DFT results

At the PBE level, ScGaAl2N4 (Pm) (-0.8% biaxial strain in the (001) plane) shows a mean atomic volume of 11.8 A^3/atom.
According to PET-OMAD-S (machine-learned potential), YAl3O6 (C2/m) has a mean atomic volume of 11.4 A^3/atom.
According to PET-OMat-S (machine-learned potential), MnFe (P4/mmm) has a mean atomic volume of 11.1 A^3/atom.
At the PET-MAD-S 1.6 (machine-learned potential) level, Ta4MoC5 (R-3m) shows a mean atomic volume of 10.9 A^3/atom.
According to RPBE, InAlN2 (Cm) (-1.5% uniaxial strain along [100]) has a mean atomic volume of 13.3 A^3/atom.
According to MACE-MPA-0 (machine-learned potential), Ba2Sc4HfZrO12 (Pm) (at 16 GPa) has a mean atomic volume of 12.0 A^3/atom.
According to MACE-MPA-0 (machine-learned potential), Cs2HgSe (Fm-3m) has a mean atomic volume of 41.1 A^3/atom.
At the r2SCAN level, Zn8S5Se3 (P3m1) shows a mean atomic volume of 20.7 A^3/atom.
At the PBE level, antifluorite sodium telluride shows a mean atomic volume of 32.8 A^3/atom. In the lab, it shows a volume of 32.60 Å³/atom (diffraction).
According to RPBE, alpha-tin (at 1.5 GPa) has a mean atomic volume of 36.5 A^3/atom. Measurements on Sn (Fd-3m) at ambient pressure find a volume of 34.19 Å³/atom (diffraction).
According to EAM (force field), Fe3PtNi8 (Pmmm) (-3% biaxial strain in the (001) plane) has a mean atomic volume of 11.0 A^3/atom.
According to PBEsol, WMoN2 (Pmc21) (-1.6% biaxial strain in the (010) plane) has a mean atomic volume of 9.8 A^3/atom.
According to PBEsol, Mn3Si (Pm-3m) has a mean atomic volume of 11.1 A^3/atom. Experimentally, Mn3Si (Fm-3m) has a volume of 11.67 Å³/atom (diffraction).
At the PBE level, InGa3N4 (Pm-3m) shows a mean atomic volume of 10.7 A^3/atom.
At the Stillinger-Weber (force field) level, Cd8Se5Te3 (P3m1) (-1% biaxial strain in the (0001) plane) shows a mean atomic volume of 29.5 A^3/atom.
At the Tersoff (force field) level, Ge3Si7 (Imm2) (at 6 GPa) shows a mean atomic volume of 19.6 A^3/atom.
At the PET-OMat-S+D3(BJ) (machine-learned potential) level, LiGaCl4 (C2/m) (+1.5% uniaxial strain along [010]) shows a mean atomic volume of 21.2 A^3/atom.
According to PBE, GaInPSb (Pmm2) (-2% biaxial strain in the (001) plane) has a mean atomic volume of 27.5 A^3/atom.
At the CHGNet 0.3.0 (machine-learned potential) level, YCuCoP2 (I-4m2) (-3% uniaxial strain along [001]) shows a mean atomic volume of 14.5 A^3/atom.
According to MACE-MPA-0 (machine-learned potential), Na3CuI4 (P-43m) has a mean atomic volume of 41.0 A^3/atom.
According to PBEsol, cubic Cs3AlF6 (Fm-3m) (+1% uniaxial strain along [110]) has a mean atomic volume of 19.6 A^3/atom. Measurements on unstrained Cs3AlF6 (Fm-3m) find a volume of 20.26 Å³/atom (diffraction).
At the PBE level, WSeO6 (P4/mmm) shows a mean atomic volume of 13.5 A^3/atom.
At the r2SCAN level, GaAlN2 (P3m1) shows a mean atomic volume of 10.9 A^3/atom.
According to PBE, HfZr3Au6In6 (I-42m) has a mean atomic volume of 20.5 A^3/atom.